We ran HISS on CoRh3Fe2Ga2 (Fmmm) and found that its mean density of states in a window of roughly ±0.4 eV centred on E_F is 0.172 states/eV per atom, its spin polarization near the Fermi level is 70.49 %, its highest Gamma-point phonon wavenumber of the calculated cell is 291.2 cm-1, its largest single-site spin moment (m_max) is 3.591 μ_B and its Co2FeGa–Rh2FeGa mixing energy (P4/mmm endmembers as reference) is -32.16 meV atom⁻¹.
When Hg2SiGeSe2 (Pc) is calculated with vdW-DF2 (remark: doubtful: it relaxed to a cell whose proportions differ from the given one's by over 8%), the atomic volume is 33.0 Å³/atom.
We ran PBEsol on HSE06 bands + SOC on Li2MgZnN2 (R3m) and found that its electron mobility averaged over all directions at 300 K is 600.9 cm2/V·s, its electron mobility perpendicular to the c axis at 300 K is 600.2 cm2/V·s, its μ_e,∥c (300 K) is 602.3 cm2/V·s, its isotropically averaged hole mobility (T = 300 K) is 42.39 cm2/V·s, its basal-plane hole mobility at 300 K is 52.55 cm2/V·s and its 300 K hole mobility along the crystallographic c axis is 22.06 cm2/V·s.
When Y2Se2Te (Immm) is calculated with LDA, the hole eff. mass (directional harmonic avg.) is 0.287 m_e, the isotropic shear modulus μ (Hill approximation) is 26.24 GPa, the E_Hill is 66.08 GPa, the polycrystalline Poisson's ratio ν (Hill average) is 0.259 and the polycrystalline longitudinal elastic wave velocity v_l is 3.942 km s⁻¹.
We ran r2SCAN on In2Al3P5 (I-4m2) and found that its aggregate shear-wave velocity V_S is 3.568 km s⁻¹ and its Debye temperature Θ_D from the average sound velocity is 419.5 K.
We ran r2SCAN on B19 AuCd (Pmma) and found that its atomic volume is 18.8 Å³/atom. Experimentally, it has a volume of 18.27 Å³/atom (diffraction).
When Cs2NaCdF6 (Fm-3m) (+2.4% isotropic strain within the (001) plane) is calculated with WC, the mean density of states in a window of roughly ±0.2 eV centred on E_F is 0.862 states/eV per atom.
When SnCdSe2 (P63mc) is calculated with rVV10, the calculated energy gap is 0.44 eV.
We ran PBEsol on ScAlN2 (P3m1) (-0.8% isotropic strain within the (0001) plane) and found that its strain energy is 1.184 meV atom⁻¹ and its mean biaxial stress (tension positive) is -1.867 GPa.
We ran PBEsol on TiTa3C2P2 (P3m1) and found that its atomic volume is 13.0 Å³/atom.
When Pd3TeSe (R3) is calculated with vdW-DF, the atomic volume is 22.4 Å³/atom.
We ran MACE-MPA-0 (machine-learned potential) on SrAs2 (P21/m) and found that its B_0 is 41 GPa.
We ran SevenNet-l3i5 (machine-learned potential) on La2Ru3Pt (R-3m) and found that its B_0 is 133 GPa.
When RbAgBr2 (P4/nmm) is calculated with PBEsol+D3(BJ), the lowest zone-center optical phonon frequency (negative if imaginary) is 21.54 cm-1.
We ran BEEF-vdW on NiPt3Al8 (Pm-3m) and found that its polycrystalline longitudinal elastic wave velocity v_l is 4.991 km s⁻¹, its aggregate shear-wave velocity V_S is 2.384 km s⁻¹ and its Debye temperature Θ_D from the average sound velocity is 310.1 K.
We ran HSEsol on Ti2C (Pbcn) and found that its calculated energy gap is 0.00 eV.
When AuGa (P21/m) is calculated with rev-vdW-DF2, the mean density of states in a window of roughly ±0.2 eV centred on E_F is 0.277 states/eV per atom and the mean Fermi speed is 9.449 10⁵ m/s.
When SnBiTe3 (R-3) is calculated with HSE06+D3(BJ), the electron effective mass m* is 0.09 m_e.
When MgCd2Zn2S5 (Imm2) is calculated with PBEsol, the atomic volume is 22.0 Å³/atom.
We ran PBEsol on LaGaSi2 (P-3m1) (keeping the LaAlSi2 lattice) and found that its lowest zone-center optical phonon frequency (negative if imaginary) is 58.86 cm-1.
We ran r2SCAN on TaRh2Ga (I4/mmm) and found that its atomic volume is 14.7 Å³/atom.
When CaMgHfZrN4 (P2/m) is calculated with r2SCAN, the ΔH_f is -1.67 eV atom⁻¹.
When BrI (Cmcm) is calculated with rVV10, the atomic volume is 36.7 Å³/atom.
When Cd2Zn3Se5 (I-4m2) is calculated with PBEsol, the atomic volume is 24.5 Å³/atom.
We ran vdW-DF on AgSn2 (Fm-3m) (-0.8% isotropic strain within the (111) plane) and found that its strain energy is -0.784 meV atom⁻¹ and its mean biaxial stress (tension positive) is 0.949 GPa.
We ran PBEsol on double perovskite Sr2AlTaO6 (Fm-3m) (at 10 GPa) and found that its isotropic shear modulus μ (Hill approximation) is 133.5 GPa, its E_Hill is 334.9 GPa, its elastic stiffness coefficient c11 is 406.8 GPa, its elastic stiffness coefficient c12 is 137.3 GPa and its elastic stiffness coefficient c44 is 132.7 GPa.
We ran r2SCAN on Ba4SSe3 (Cmmm) (+1.2% isotropic strain within the (100) plane) and found that its lattice parameter a is 9.245 Å, its lattice constant b is 13.34 Å, its c is 4.717 Å, its ρ_calc is 4.671 g cm⁻³, its mean NN distance is 3.293 Å and its d_min(Ba–first shell) is 3.268 Å.
We ran r2SCAN+rVV10 on 1T-PdSe2 (P-3m1) (at 4 GPa) and found that its atomic volume is 18.8 Å³/atom. As measured, PdSe2 (Pbca) at ambient pressure has a volume of 21.20 Å³/atom (diffraction).
We ran r2SCAN on Al2PSb (Cm) and found that its atomic volume is 24.6 Å³/atom.
When SrAgBi (I41md) is calculated with r2SCAN+D3(BJ), the atomic volume is 30.8 Å³/atom. Experiment gives SrAgBi (P63/mmc) a volume of 29.10 Å³/atom (diffraction).
When Zn2ZrO4 (Imma) is calculated with vdW-DF3-opt2, the atomic volume is 12.0 Å³/atom.
We ran r2SCAN+D3(BJ) on Sn2GeSi (Pmm2) (+1.5% biaxial strain in the (001) plane) and found that its mean density of states in a window of roughly ±0.2 eV centred on E_F is 0.037 states/eV per atom, its strain energy is 3.812 meV atom⁻¹ and its mean biaxial stress (tension positive) is 1.434 GPa.